Calculated properties

CdMnZnS3 (space group No. 44), under biaxial strain of +0.75% in the (001) plane; GGA-PBEsol; highest spin moment of any atom 3.899 μB; elastic strain energy 0.375 meV per atom; average in-plane stress (tensile positive) 0.433 GPa
ordered Ga0.5Al0.5N (space group No. 156), ordered, space group P3m1, 38% unlike pairs; GGA-PBE; ΔH_f -0.93 eV per atom
In2AlP2Sb (space group No. 156); r²SCAN; volume per atom 26.8 A^3/atom
TaVSe5 (space group No. 12); LDA; calculated band gap E_g 0.00 eV
Sm6Co2In (space group No. 71); GGA-PBE; lattice parameter a 9.530 Å; unit cell dimension b 9.935 Å; c lattice constant 10.16 Å
YAl3N4 (space group No. 12), in the YSc3N4 lattice; GGA-PBEsol; harmonic average of the effective mass of holes over crystal directions 0.410 m0
MoGa4 (space group No. 71); revPBE (remark: doubtful); mean density of states in a window of roughly ±0.2 eV centred on E_F 0.232 states/eV per atom
TiCo (space group No. 221); MEAM (force field); volume per atom 12.5 A^3/atom
FeCoB2 (space group P21/m); GGA-PBEsol; mean density of states in a window of roughly ±0.2 eV centred on E_F 0.666 states/eV per atom; spin polarisation near the Fermi level -66.43 %; highest spin moment of any atom 1.051 μB
Ni; rSCAN; mean density of states in a window of roughly ±0.2 eV centred on E_F 1.287 states/eV per atom; average Fermi velocity 3.422 10⁵ m/s; spin polarisation near the Fermi level -77.62 %; highest spin moment of any atom 0.737 μB; vs experimental value: ordered moment 0.6 μB (fcc, for Ni, 0 K, neutron diffraction)
MoSTe (space group P-3m1), +3% biaxial strain in the (0001) plane; PBE+D3(BJ); volume per atom 21.5 A^3/atom
BaSr2Ru3O9 (space group No. 123); MACE-MPA-0 (machine-learned potential); volume per atom 12.9 A^3/atom
NiZn4 (space group No. 139); PET-OMat-S (machine-learned potential); volume per atom 16.9 A^3/atom
ordered WSe1.5S0.5, nanosheet; PET-OMAD-S (machine-learned potential) (remark: without LO-TO splitting); highest Γ-point phonon frequency 390 cm-1
ordered TaPtS0.5Se3.5 (space group No. 6); PBE+D3(BJ); mean density of states in a window of roughly ±0.4 eV centred on E_F 0.360 states/eV per atom
Ge2Ga2Te5 (space group No. 164), under biaxial strain of +3% in the (0001) plane; LDA (remark: doubtful); mean density of states in a window of roughly ±0.2 eV centred on E_F 0.413 states/eV per atom
B8N7P (space group No. 42); HSE06@PBE; calculated lowest direct band-gap energy E_dir 3.208 eV
TiSiO4 (space group No. 65); GGA-PBEsol (remark: doubtful); static k value 102.3; vs experimental value: Ti0.5Si0.5O2 (alloy): static permittivity 23 (sol-gel film calcined at 600 C, 0.5 kHz to 13 MHz, approximate)
Bi2Se2Te, nanosheet, +2% in-plane biaxial strain; LDA; calculated band gap E_g 0.93 eV
ordered In0.125Ga0.75Al0.125N (space group No. 8), -3% [100] uniaxial strain; PBEsol+D3(BJ); effective mass of electrons 0.18 m0
rutile FeF2 (space group No. 136); HSE; calculated lowest direct band-gap energy E_dir 3.773 eV; highest spin moment of any atom 3.451 μB; vs experimental value: ordered moment 4.05 μB (for Fe, at a low temperature)
BaTiO3 (space group No. 221), in the BaTaO3 lattice; WC; calculated band gap E_g 1.71 eV; vs experimental value: unstrained BaTiO3 (Pm-3m): band gap 3.41 eV (thermal gap from high-temperature equilibrium conductivity (above 600 C), conductivity minimum vs PO2)
Li2SbNbO6 (space group No. 123); MACE-MPA-0 (machine-learned potential); ΔH_f -2.04 eV per atom
WMo3Te8 (space group Imm2), +1.5% uniaxial strain along [001], other dimensions held; rVV10; harmonic average of the effective mass of holes over crystal directions 1.368 m0; elastic strain energy 2.092 meV per atom; longitudinal stress in uniaxial tension (+) or compression (−) 1.655 GPa
Ni6Si2Ge (space group No. 174), at a pressure of 20 GPa; SevenNet-l3i5 (machine-learned potential); volume per atom 10.5 A^3/atom
PdCd3 (space group Pm-3m), +1.5% uniaxial strain along [001]; GGA-PBEsol; density 10.21 g cm⁻³; average nearest-neighbor distance 2.922 Å; minimum distance from Pd to its nearest neighbors 2.922 Å; longest center-to-vertex distance in the Pd coordination polyhedron 2.955 Å; strain averaged over the two transverse directions -0.675 %
MnNi3 (space group No. 123), +0.8% [001] uniaxial strain; MEAM (force field); elastic strain energy 0.288 meV per atom; longitudinal stress in uniaxial tension (+) or compression (−) 1.029 GPa
Ca2TiSnO6 (space group No. 123); BLYP+U; volume per atom 13.0 A^3/atom
α-GaPO4 (space group P3121); BLYP (remark: doubtful: it includes the strain energy of another functional's geometry); ΔE relative to C2221 9.42 meV per atom
FeSbTe4 (space group No. 10), [010], [001] shear strain component = +5.4%; rev-vdW-DF2; average nearest-neighbor distance 2.641 Å; minimum distance from Te to its nearest neighbors 2.570 Å; longest center-to-vertex distance in the Te coordination polyhedron 2.607 Å
delafossite ScCuO2 (space group No. 166), at a pressure of 1.5 GPa; GGA-PBEsol; lowest optical phonon frequency at Γ (imaginary shown as negative) 133.3 cm-1; one-third of the trace of the high-frequency dielectric tensor 6.095; isotropically averaged refractive index n(λ → ∞) 2.469; refractive index difference n_e − n_o -0.167
Al4PNS3 (space group No. 187); r²SCAN (remark: doubtful); mean density of states in a window of roughly ±0.2 eV centred on E_F 0.146 states/eV per atom